Simulation summary

crystal & symmetry & system & functional & remark & V/N [Å³/atom] & experiment \\
\hline
Pb$_5$Sn$_3$ & P4/mmm, #123 & - & rev-vdW-DF2 & - & 32.2 & - \\
Co$_3$CuAl$_3$ & R3m, #160 & - & EAM (force field) & doubtful: it relaxed to a cell whose proportions differ from the given one's by over 8% & 13.4 & - \\
BaAg$_2$GeS$_3$Se & P2$_1$, #4 & - & HSE06 & - & 24.9 & - \\
β-USi$_2$ & - & +1% isotropic strain within the (10-10) plane & PET-OMat-S (machine-learned potential) & - & 18.0 & unstrained USi2 (P6/mmm): volume 20.08 Å³/atom (diffraction) \\
Cd$_5$Hg$_2$Te$_7$ & R3m, #160 & - & HSE06 & - & 35.3 & - \\
Li$_2$AuBi & Cmcm, #63 & - & PBEsol & - & 20.3 & Li2AuBi (F-43m): volume 18.38 Å³/atom (diffraction) \\
Y$_2$TaNbSn$_2$ & P-4m2, #115 & - & PET-MAD-S 1.6 (machine-learned potential) & - & 24.0 & - \\
Sn$_4$S$_2$OSe$_3$Te$_2$ & Pm, #6 & +1.6% isotropic strain within the (001) plane & r2SCAN+rVV10 & - & 25.9 & - \\
Ba$_3$GaO$_4$F & I4/mcm, #140 & - & HSE06 & - & 17.0 & - \\
Sc2Se2Te & Immm & -1% biaxial strain in the (001) plane & PET-OMat-S (machine-learned potential) & - & 26.9 & - \\
Rb$_2$MnCl$_4$ & I4/mmm, #139 & - & PBEsol & - & 28.4 & volume 29.40 Å³/atom (diffraction) \\
BiTaSe$_4$ & C2/m, #12 & - & r2SCAN+D3(BJ) & - & 26.5 & - \\
HfTi$_2$Pd$_4$Sb$_4$ & Ama2, #40 & - & HSE06 & - & 21.3 & - \\
MnTiMoCo & P4mm, #99 & - & PBEsol & - & 13.1 & - \\
In$_2$GaSe$_2$S & P3m1, #156 & - & SevenNet-l3i5+D3(BJ) (machine-learned potential) & - & 26.9 & - \\
AgCO$_3$ & R-3c, #167 & +1% isotropic strain within the (0001) plane & r2SCAN & - & 11.4 & - \\
CuIn$_2$PtO$_6$ & R3, #146 & - & PBEsol & - & 11.6 & - \\
IAtCl2 & P-1 & at 0.5 GPa & rVV10 & - & 33.7 & - \\
α′-Ag$_3$In & - & ε_[111] = +3.6%, uniaxial & r2SCAN & - & 18.7 & unstrained Ag3In (Pm-3m): volume 17.79 Å³/atom (diffraction) \\
ZnAl$_2$O$_4$ spinel & Fd-3m, #227 & ε_[110] = +1%, uniaxial & HSE06 & - & 9.5 & unstrained ZnAl2O4 (Fd-3m): volume 9.44 Å³/atom (diffraction) \\
TeAsCl & P3m1, #156 & - & rev-vdW-DF2 & - & 26.8 & - \\
Sn5Ge2Si3 & R3m & - & r2SCAN & - & 27.8 & - \\
TaV$_3$O$_8$ & R-3, #148 & - & rev-vdW-DF2 & - & 9.6 & - \\
ScNi$_2$Pt$_2$Au & Imm2, #44 & +1.6% isotropic strain within the (001) plane & r2SCAN+rVV10 & - & 15.0 & - \\